NbZrSnS6 (niobium zirconium tin sulfide) (#156) by SCAN (remark: doubtful: it includes the strain energy of another functional's geometry) → E_form -0.8 eV/atom
alpha-Si3N4 (P31c), +2% biaxial strain in the (0001) plane by PBE → out-of-plane strain ε_⊥ for the (0001) orientation -1.024 %
thallium chloride (#63) by PET-MAD-S 1.6 (machine-learned potential) → bulk modulus 18 GPa; vs expt.: TlCl (Pm-3m): bulk modulus = 24 GPa (adiabatic)
HfCrN2 (P-3m1) by HSE06 → magnetic moment per atom 0.6 Bohr magnetons per atom
GaAgO2 (gallium silver oxide) (#194), on the lattice of ScAgO2 by r2SCAN (remark: without LO-TO splitting) → highest phonon wavenumber at q = 0 (without LO–TO splitting) 615 cm-1; vs expt.: unstrained GaAgO2 (3-layer polytype, R-3m): highest zone-centre phonon = 674 cm⁻¹ (powder, Raman)
Sr2ZrSnO6 (strontium zirconium tin oxide) (#225) by PBEsol → energy per atom referenced to the P4/mbm structure 21.22 meV/atom
Pt-Cu-Sn compound PtCuSn2 (#164) by WC → lowest Γ-point phonon frequency excluding acoustic modes (imaginary reported as negative) 100.5 cm-1
Ga3LuO6 (gallium lutetium oxide) (#8) by MACE-MPA-0 (machine-learned potential) → bulk modulus 134 GPa